Computed values

Formula, Space group, System, Functional, Remark, Result, measured
MnP-type PtGe, Pnma, -, GGA-PBEsol, -, DOS near E_F (about ±0.2 eV) 0.258 states/eV per atom, -
2H-VTe2, -, "2D form, 4-layer stack", DFT-LDA, -, workfunction 5.29 eV, "VTe2 (P-3m1): work function 4.7 eV (film, 1 layer, (001) face, 300 K, synchrotron photoemission)"
TiCrCl6, -, 2D form, HSE, -, total magnetic moment per atom 0.50 Bohr magnetons per atom, -
MgZnTe2, P3m1, "(11-20) surface, 6.6 Å film", PBE+D3, -, electron affinity 2.91 eV, -
Sn3S2O4, -, 2D form, HSE03, -, electron affinity 4.37 eV, -
hexagonal Pd2Si, -, -, GGA-PBEsol, doubtful: it includes the strain energy of another functional's geometry, heat of formation -0.74 eV/atom, formation enthalpy -240.2 kJ/mol
WSSe, "R3m, #160", "2D form, 4-layer stack", PBE+D3(BJ), doubtful, electron affinity 5.56 eV, -
Ni3Sn3Bi, "Cm, #8", "(010) slab, 6.1 Å slab", r²SCAN, -, workfunction 4.45 eV, -
SnGe2S3Se3, "P31m, #157", -, LDA (VWN), doubtful: the gap is so narrow that the bands may be crossed or inverted, calculated band gap 0.12 eV, -
Ag3Sb, "Pmmn, #59", "(100) slab, 7.2 Å slab", GGA-PBEsol, -, E_surf 0.66 J m-2, -
Sc3CoC4, Immm, -, SevenNet-0 (machine-learned potential), -, V/N 11.2 Å³/atom, "volume 11.11 Å³/atom (293 K, diffraction)"
ordered Na0.5Li0.5Ba0.25Sr0.75H3, "P-4m2, #115", -, GGA-PBE, -, heat of formation -0.39 eV/atom, -
ordered Na0.5Li0.5NbBr6, "Pc, #7", "2D form, 2-layer stack", HSE06@PBE, -, calculated smallest valence-to-conduction band gap at the same k-point 2.777 eV, -
Ga3Al3As3SbP2, "P31m, #157", -, MACE-MPA-0+D3(BJ) (machine-learned potential), -, V/N 22.8 Å³/atom, -
fluorite CdF2, "Fm-3m, #225", "(111) slab, 15.8 Å slab", GGA-PBEsol, -, calculated band gap 2.90 eV, bulk CdF2 (Fm-3m): optical gap 8.0 eV (reflection spectroscopy)
Ga3P2Sb, "P3m1, #156", "Cd-on-Ga substitution (site 3 of 6), Cd doping level: 5.56%", GGA-PBEsol, -, calculated highest occupied to lowest unoccupied eigenvalue gap 0.000 eV, -
Cs2Pb2I5Br, I4/mmm, -, HSE, -, calculated band gap 1.95 eV, -
ordered RuP0.5As0.5, "Pmn2_1, #31", "(100) slab, 9.6 Å slab", GGA-PBEsol, -, average nearest-neighbor distance 2.325 Å; film thickness (nucleus to nucleus) 8.377 Å; minimum interatomic distance 2.207 Å, -
ordered Zr0.5Ti0.5PtSi, "Pmn2_1, #31", -, GGA-PBE, -, lowest optical-branch frequency at the BZ center (negative for an imaginary mode) 73.74 cm⁻¹, -
ordered Sn0.5Ge0.5S, "Pmc2_1, #26", "2D form, 4-layer stack", r²SCAN+rVV10, doubtful, valence band maximum below the vacuum level 5.19 eV, -
MgO, -, "Cl-on-O substitution, 1 out of 16", GGA-PBE, -, calculated largest energy gap near the Fermi level 4.053 eV; calculated highest occupied to lowest unoccupied eigenvalue gap 0.000 eV, "undoped MgO (rock-salt, Fm-3m): band gap 8.0 eV (approximate value)"
R-Nb2O5, -, "(100) slab, 6.5 Å slab", SevenNet-0 (machine-learned potential), -, E_surf 0.63 J m-2, -
ordered PtGe0.5Si0.5, "Pmn2_1, #31", "(100) slab, 5.4 Å slab", GGA-PBEsol, -, average nearest-neighbor distance 2.406 Å; film thickness (nucleus to nucleus) 3.792 Å; minimum interatomic distance 2.365 Å, -
MgScAlO4, "R3m, #160", "(11-20) slab, 4.9 Å slab", GGA-PBEsol, -, average nearest-neighbor distance 1.895 Å; film thickness (nucleus to nucleus) 3.500 Å; minimum interatomic distance 1.793 Å, -